Calculated properties

With rSCAN, we obtain for AlRbF₄ (space group P4/mbm) a computed energy band gap of 8.09 eV.
Calculations on the (112̄0) Al₂InAs₃ surface (space group P3m1) (6.2 Å thick film) with HSE06@PBE yield a computed energy band gap of 1.10 eV.
Calculations on HfSi₂N₄ (space group R3m) with PBE0@PBE yield a computed energy band gap of 4.38 eV.
Calculations on the (001) cubic RbBH₄ surface (space group F4̄3m) (13.9 Å thick film) with DFT-HSE06 yield a VBM depth below vacuum of 7.50 eV.
With optB88-vdW, we obtain for Br on the Se site in Nb₂S₃Se (space group P3m1) (substitution level 1/4) an electronic density of states near the Fermi level (within about 0.4 eV) of 0.599 states/eV per atom.
Calculations on AlTiC₂ (space group R3̄m) with PET-OMAD-S (machine-learned potential) (remark: without LO-TO splitting) yield an ω_max(Γ) of 720 cm⁻¹.
With MACE-MPA-0 (machine-learned potential), we obtain for Mn2NiO3 (space group P-3m1) a cell volume per atom of 11.0 Å3/atom.
Calculations on Pt₄S₂Se₃Te₃ (space group P3m1) with TPSS (remark: doubtful: it includes the strain energy of another functional's geometry) yield a ΔHf of -0.27 eV/atom.
Calculations on the (100) surface of ZrCuSiAs (space group P4/nmm) (3.6 Å film) with RPBE yield a WF of 4.57 eV.
With DFT-PBEsol, we obtain for Al₄N₃P (space group P3m1) an electronic density of states near the Fermi level (within about 0.4 eV) of 0.077 states/eV per atom.
With HSE06+D3(BJ), we obtain for NaAgP₄Bi₂Se₁₂ (space group P1) a computed energy band gap of 2.48 eV.
Calculations on Cs₂SiAs₂ (space group Ibam) with MACE-MPA-0 (machine-learned potential) yield a ΔHf of -0.47 eV/atom.
With DFT-PBEsol, we obtain for delafossite CuInO2 (space group R-3m) a cell volume per atom of 13.6 Å3/atom. In experiments on CuInO2 (R-3m), the volume is 13.60 Å³/atom (diffraction).
Calculations on Cu₄Pt (space group R3̄m) with DFT-PBEsol yield a ΔHf of -0.04 eV/atom.
With DFT-PBE, we obtain for the (0001) t-Te surface (9.9 Å thick film) a mean NN distance of 2.817 angstrom, a z_max − z_min of the slab's atomic positions of 7.161 angstrom and a separation of the closest pair of atoms of 2.731 angstrom.
With DFT-PBEsol, we obtain for the (110) surface of HfZrC2 (space group P4/mmm) (4.6 Å film) a WF of 3.11 eV.
With DFT-PBEsol, we obtain for the (110) Si-II surface (21.9 Å thick film) an electronic density of states near the Fermi level (within about 0.2 eV) of 0.387 states/eV per atom.
Calculations on a neutral vacant B site in AlB₂P₃ (space group Cmc2₁) (cell size N_atoms = 72) with DFT-HSE06 (remark: doubtful) yield a net μ_spin per cell of 1 μ_B.
Calculations on the (001) surface of θ-Al2O3 (space group C2/m) (5.5 Å film) with DFT-PBE yield an EA of 3.61 eV. Experimentally, Al2O3 (phase not stated) has an electron affinity of 1 eV.
With mBJ, we obtain for Cd₄SSe₃ (space group R3m) a computed largest gap near EF of 1.992 eV and a computed E_LUMO − E_HOMO of 1.992 eV.
Calculations on B on the C site in Zr₃HfCN₃ (space group P3m1) (substitution level 1/4) with optB88-vdW yield an electronic density of states near the Fermi level (within about 0.4 eV) of 0.277 states/eV per atom.
With DFT-r2SCAN, we obtain for C on the N site (site 2 of 2) in β-Si₃N₄ (space group P6₃/m) (doped with 12.5% carbon) a net μ_spin per cell of 1 μ_B and a largest atomic spin magnetic moment of 0.400 μ_B.
With DFT (LDA), we obtain for the (11-20) surface of InBAs2 (space group R3m) (5.7 Å film) a surface energy σ of 0.28 J m⁻².
With DFT-PBE, we obtain for a neutral Ga vacancy (site 2 of 3) in Y2CoGa8 (space group P4/mmm) (33-atom cell) a mean outward displacement of first-shell atoms from the defect site of -0.031 angstrom and a maximum host-atom displacement of 0.143 angstrom.